Q: What does PBE+U give for orthorhombic Cs3NiFeO4 in Cmcm?
A: The atomic volume is 21.7 Å^3/atom.

Q: What does GGA-PBE give for rhombohedral Pt3Pd2Ni2 in R3m (with the lattice vectors of Co3Pd2Ni2)?
A: The mean nearest-neighbor separation is 2.514 Å and the mean distance between the platinum site and the 12 closest atoms is 2.650 Å.

Task: estimate the GGA-PBEsol result for SiCO4 in C2 (at 7.5 GPa).
Answer: a-axis lattice constant 8.218 Å, b 4.832 Å, c lattice constant 6.668 Å, ρ 2.612 g/cm3 and mean nearest-neighbor separation 1.405 Å

Q: What does GGA-PBEsol give for trigonal Mg4GeSiO8 in P3m1?
A: The a-axis lattice constant is 5.968 Å, the c lattice constant is 4.871 Å, the ρ is 3.602 g/cm3 and the mean nearest-neighbor separation is 1.808 Å.

Q: What does PW91 give for rhombohedral In2O3?
A: The calculated minimum direct band gap is 0.858 eV.
Experiment gives In2O3 (Ia-3) a band gap of 2.7 eV.

Task: estimate the GGA-PBEsol result for Ga3Al2As5 in Imm2.
Answer: atomic volume 22.8 Å^3/atom

Q: What does vdW-DF-cx give for rhombohedral InPbTe in R-3m?
A: The mean density of states in a window of roughly ±0.2 eV centred on EF is 0.219 states/eV per atom.

Q: What does MACE-MPA-0 (machine-learned potential) give for hexagonal In2ScGaO6 in P-6m2 (with the lattice vectors of In2ScAlO6)?
A: The VRH shear modulus G is 65.28 GPa, the polycrystalline Young's modulus (Hill) is 173.9 GPa, the C11 is 263.6 GPa, the C12 is 163.1 GPa, the C13 is 112.5 GPa and the C33 is 254.6 GPa.

Q: What does MACE-MPA-0 (machine-learned potential) give for rock-salt CrN in Fm-3m (remark: not the ground state; without LO-TO splitting)?
A: The highest phonon wavenumber at q = 0 (without LO–TO splitting) is 223 cm⁻¹.
Measurements on CrN (Fm-3m) find a highest zone-centre phonon of 403 cm⁻¹ (film, 300 K, far-infrared ellipsometry).

Q: What does PET-MAD-S 1.6 (machine-learned potential) give for monoclinic B4P2AsSb in Cm?
A: The atomic volume is 13.7 Å^3/atom.

Q: What does GGA-PBE give for cubic Sn3N4 in I-43d (remark: doubtful: the gap is so narrow that the bands may be inverted)?
A: The hole effective mass (harmonic mean over directions) is 1.990 m_0.

Q: What does GGA-PBE give for tetragonal CoNiAl2 in P4/mmm (-1.2% (110) biaxial strain)?
A: The mean density of states in a window of roughly ±0.2 eV centred on EF is 0.603 states/eV per atom, the avg. Fermi velocity vF is 4.060 10⁵ m/s, the spin polarisation of the electronic states near the Fermi level is 1.52 %, the largest on-site spin moment is 0.403 μ_B, the E_strained − E_unstrained is 1.197 meV per atom and the mean in-plane stress σ∥ (positive = tensile) is -1.161 GPa.